Crystal  Space group  Case  Theory  Remark  Result  measured
Al₂C₃Cr₂V₃  R3̄m, no. 166  -  DFT-r2SCAN  -  net magnetic moment μ 0.00 μB per atom  -
HgSc2O4  Fd-3m  -  DFT-PBE  -  enthalpy of formation -2.58 eV/atom  -
double perovskite Ba₂LiO₆Re  Fm3̄m, no. 225  -  DFT-r2SCAN  -  density 6.99 g/cm3; energy relative to the most stable decomposition products -90 meV atom⁻¹; cohesion energy 5.62 eV/atom  -
2H-cadmium iodide  P3̄m1, no. 164  -  r²SCAN+rVV10  -  net magnetic moment μ 0.00 μB per atom  -
potassium tetrafluoropalladate(II)  C2/m, no. 12  -  DD-r²SCANH with spin-orbit coupling  -  bandgap difference (lowest direct − fundamental, DD-r2SCANH) 0.09 eV  -
Cs2Sn2O3  Pnma  -  HSEsol  -  volume 26.9 Å³/atom  volume 26.63 Å³/atom (diffraction)
lithium iron silicate  Imma, no. 74  -  r²SCAN+U  -  density 3.15 g/cm3; energy relative to the most stable decomposition products 47 meV atom⁻¹  -
CsGa₂NaTe₄  I422, no. 97  -  HSEsol  -  calculated band-gap energy 1.36 eV  -
lead sulfide  Pm3̄m, no. 221  -  r²SCAN+rVV10  -  volume 23.6 Å³/atom  PbS (Fm-3m): volume 25.98 Å³/atom (200 K, diffraction)
AlAuSc  P6̄2m, no. 189  -  DFT-r2SCAN  -  net magnetic moment μ 0.00 μB per atom  -
YBiCl6  P-3  -  DFT-HSE06  -  calculated minimum direct energy gap 4.80 eV  -
H₂NiO₄Pt  Fdd2, no. 43  -  r²SCAN+U  -  volume 8.3 Å³/atom  -
lutetium hafnate  Ama2, no. 40  -  DFT-HSE06  -  net magnetic moment μ 0.00 μB per atom  -
Ni₄O₈Te  C2/m, no. 12  -  DFT-r2SCAN  -  enthalpy of formation -1.03 eV/atom  -
UGeO4  I41/amd  -  DFT-r2SCAN  -  calculated band-gap energy 0.79 eV  -
C₂MgO₆Sr  R3̄c, no. 167  -  DFT-r2SCAN  -  net magnetic moment μ 0.00 μB per atom  -
MnGaI  P-3m1  -  r²SCAN+rVV10  the magnetic order is undecided  net magnetic moment μ 0.00 μB per atom  -
CuGeLaSe₄  I4̄, no. 82  -  r²SCAN+rVV10  -  enthalpy of formation -1.00 eV/atom  -
Co₁₇Fe₉Si₆  Fm3̄m, no. 225  -  DFT-r2SCAN  -  enthalpy of formation -0.34 eV/atom  -
Hf₆Ni₉Sc₄  P1̄, no. 2  -  DFT-r2SCAN  -  volume 16.4 Å³/atom  -
GaCH₃Cl₂  C2/m, no. 12  -  r²SCAN+D4  -  net magnetic moment μ 0.00 μB per atom  -
AgHgNaO₂  Cc, no. 9  gap: HSE06, wavelength: 589, thickness: 500  r²SCAN+rVV10 with independent particles and HSE06's gap, at 589 nm  -  optical constant n at 589 nm 2.64; birefringence value (Δn) at λ = 589 nm 0.720  -
Heusler InLuPd₂  -  -  DFT-r2SCAN  -  density 11.29 g/cm3; energy relative to the most stable decomposition products -46 meV atom⁻¹; cohesion energy 4.62 eV/atom; density of states at the Fermi energy 0.43 per eV per atom  -
BeCo₂Cs₂Te₄  P4₂/nnm, no. 134  -  r²SCAN+rVV10  -  enthalpy of formation -0.56 eV/atom  -
F₆MnP  R3̄, no. 148  -  r²SCAN+U  -  enthalpy of formation -2.45 eV/atom  -
Ba₃Mn₅O₈  P1, no. 1  -  r²SCAN+U  -  maximum magnetic moment on an individual atom 4.01 μB; saturation magnetic polarisation J_s 0.22 T; energy of the lowest non-ferromagnetic order relative to the ferromagnetic state -88.8 meV per magnetic atom  -
strontium iron niobate  Fm3̄m, no. 225  -  DFT-r2SCAN  -  net magnetic moment μ 0.00 μB per atom  -
AgH₂Zr₂  I4/mmm, no. 139  -  r²SCAN+D3  -  net magnetic moment μ 0.00 μB per atom  -
Al₂F₁₂Li₃Na₃  Ia3̄d, no. 230  -  r²SCAN+rVV10  -  enthalpy of formation -3.50 eV/atom  -
KSc2PS2  R-3m  -  r²SCAN+rVV10  -  enthalpy of formation -1.91 eV/atom  -
O₅Pb₂Re  C2/m, no. 12  -  DFT-PBEsol  -  enthalpy of formation -1.43 eV/atom  -
InNaSe₄Y₂  C2/m, no. 12  -  DFT-HSE06  -  calculated band-gap energy 1.73 eV  -